DFT results

[DFT (r2SCAN)] B2Ni7Y3 [#65]: volume per atom = 13 Å^3/atom
[DFT (r2SCAN)] Si6B15N14 [P-3]: volume per atom = 12 Å^3/atom
[r2SCAN+D4] ClNbO5Sb2 [#2]: volume per atom = 16 Å^3/atom
[DFT (r2SCAN)] BRu2 [#194]: volume per atom = 11 Å^3/atom
[r2SCAN+rVV10] BeSb2Sr2 [#62]: volume per atom = 30 Å^3/atom
[r2SCAN+rVV10] K13S40Sc24 [#156]: volume per atom = 22 Å^3/atom
[DFT (r2SCAN)] CaNb2O4 [Cmcm]: volume per atom = 12 Å^3/atom [experimental value: CaNb2O4 (Pbcm): volume = 12.55 Å³/atom (diffraction)]
[DFT (r2SCAN)] Br5Mg2PZn2 [#11]: volume per atom = 25 Å^3/atom
[DFT (r2SCAN)] TiFe14Co26Ni4Cu2Ga16Ge [Pm]: volume per atom = 12 Å^3/atom
[r2SCAN+U] Ga3O12V5 [#24]: volume per atom = 11 Å^3/atom
[r2SCANh] Cu2ZnSnS4 [I-42m]: volume per atom = 20 Å^3/atom [experimental value: Cu2ZnSnS4 (I-4): volume = 20.02 Å³/atom (293 K, diffraction)]
[r2SCAN+U] Fe3Ni2O8Rh [#12]: volume per atom = 10 Å^3/atom
[hybrid DFT (HSE06)] Al8La7O24Y [#221]: volume per atom = 11 Å^3/atom
[r2SCAN0] magnesium chromate [#82]: volume per atom = 22 Å^3/atom [experimental value: MgCrO4 (Cmcm): volume = 11.78 Å³/atom (diffraction)]
[DFT (r2SCAN)] S7Sc37Si30 [#65]: volume per atom = 18 Å^3/atom
[DFT (r2SCAN)] Se6Ta3Zn [#182]: volume per atom = 21 Å^3/atom
[DFT (r2SCAN)] TlNbTeO6 [Ima2]: volume per atom = 15 Å^3/atom
[DFT-PBEsol] KLaO7Ta2 [#91]: volume per atom = 14 Å^3/atom
[r2SCAN+rVV10] Cd2F5H4N [#11]: volume per atom = 10 Å^3/atom
[r2SCAN+rVV10] ordered Mg0.2Zn0.8Te [#156]: volume per atom = 29 Å^3/atom
[DFT (r2SCAN)] K2N2O5 [#31]: volume per atom = 17 Å^3/atom
[DFT (r2SCAN)] Mg3N8NiTi4 [#115]: volume per atom = 10 Å^3/atom
[r2SCANh] Cr7FeN16 [#187]: volume per atom = 8 Å^3/atom
[r2SCAN+rVV10] BiNaSTe [#129]: volume per atom = 30 Å^3/atom
[r2SCAN+U+rVV10] CsMoReO7 [Cc]: volume per atom = 16 Å^3/atom
[DFT (r2SCAN)] CsIr3O6 [#176]: volume per atom = 18 Å^3/atom
[DFT (r2SCAN)] KZr2CO2 [P-3m1]: volume per atom = 14 Å^3/atom
[DFT (r2SCAN)] Si2Ta3Ti [#11]: volume per atom = 16 Å^3/atom
[DFT (r2SCAN)] Al7Be2O18RbV2 [#166]: volume per atom = 11 Å^3/atom
[DFT (r2SCAN)] K3AgMg4(PO4)4·4H2O [#1]: volume per atom = 11 Å^3/atom
[hybrid DFT (HSE06)] Ga2MgN4Sn [#7]: volume per atom = 13 Å^3/atom
[r2SCAN+rVV10] Al2GeSb4Zn [#121]: volume per atom = 29 Å^3/atom